Crystal  Space group  System  Method  Remark  Result  measured
CaMg2Cu3  P4/mmm  -  WC  -  density of states within about 0.2 eV of the Fermi level 0.409 states/eV per atom  -
BaMg2Sb2  P-3m1  -  revM06  -  theoretical band gap 2.60 eV  -
L12 TiPd3  Pm-3m  +1.5% uniaxial strain along [111]  LAK  -  theoretical band gap 0.00 eV  -
Zr3TiV2C6  P3m1, #156  -  PET-OMAD-S (machine-learned potential)  -  volume 10.8 Å³ per atom  -
Ca3SiO  Imma  -  HSE06  -  volume 20.8 Å³ per atom  Ca3SiO (Pnma): volume = 20.98 Å³/atom (diffraction)
TiRhIr2Al8  P4/mmm, #123  -  HSE06  doubtful: it includes the strain energy of another functional's geometry  formation energy -0.61 eV per atom  -
SnSi3O8  Pmmm  on the lattice of GeSi3O8  DD-r2SCANH  -  theoretical band gap 8.30 eV  -
ScCu3Al2O6  P-3m1, #164  -  HISS  -  theoretical smallest direct gap 4.160 eV  -
ZrGeO4 (zirconium orthogermanate)  Cmmm, #65  -0.8% biaxial strain in the (010) plane  SevenNet-0 (machine-learned potential)  -  volume 11.3 Å³ per atom  unstrained ZrGeO4 (I41/a): volume = 10.41 Å³/atom (diffraction)
Rh2PtNiAl4  R-3m  -  HISS  without LO-TO splitting  highest zone-center phonon 342 cm⁻¹  -
AuAgIn2O4  P-6m2, #187  at 4 GPa  PBEsol  -  lowest optical phonon at the zone centre (negative if imaginary) 26.53 cm⁻¹  -
Zr2SnS6  P-3m1, #164  -  rVV10  -  lowest optical phonon at the zone centre (negative if imaginary) 24.10 cm⁻¹  -
MgSnP2  I-42d, #122  -  PBEsol  -  theoretical band gap 1.26 eV  -
VAg3  Pm-3m, #221  -  HSE06  -  magnetic moment 0.93 μB per atom  -
NiAlGe  F-43m  +2.4% uniaxial strain along [110]  rev-vdW-DF2  -  lowest optical phonon at the zone centre (negative if imaginary) 182.5 cm⁻¹  -
VGeSb  I4mm, #107  -  HSEsol  without LO-TO splitting  highest zone-center phonon 260 cm⁻¹  -
GaAlS2Se  Cm, #8  -  SG4  -  theoretical smallest direct gap 1.960 eV  -
Au5Ag  Cmmm  +0.5% uniaxial strain along [010]  EAM (force field)  -  lowest optical phonon at the zone centre (negative if imaginary) 70.36 cm⁻¹  -
In2Si2S3O3  P1  -  PBEsol  -  hole mass (harmonic mean over directions) 0.939 m_e; shear modulus (Hill average) 36.14 GPa; Young's modulus (Hill average) 93.20 GPa; Poisson's ratio (Hill average) 0.289; longitudinal speed of sound in a polycrystal 5.404 km/s  -
BaSrAsI  R3m, #160  -  HISS  -  elastic constant C33 40.47 GPa; elastic constant C44 15.70 GPa; Poisson's ratio (Hill average) 0.252; longitudinal speed of sound in a polycrystal 3.276 km/s; transverse speed of sound in a polycrystal 1.888 km/s; elastic Debye temperature 184.1 K  -
AuCu2  C2/m, #12  -  PBEsol  -  volume 13.3 Å³ per atom  -
YScAl2N4  C2/m, #12  +4.5% biaxial strain in the (001) plane  PET-OMat-S+D3(BJ) (machine-learned potential)  -  energy relative to the unstrained cell 37.36 meV/atom; mean in-plane stress, positive in tension 11.88 GPa  -
In2Ga3AsBi4  R3m, #160  -  PET-OMat-S+D3(BJ) (machine-learned potential)  -  formation energy 0.06 eV per atom  -
GaCoF6  R-3, #148  -  r2SCAN  -  formation energy -2.49 eV per atom  -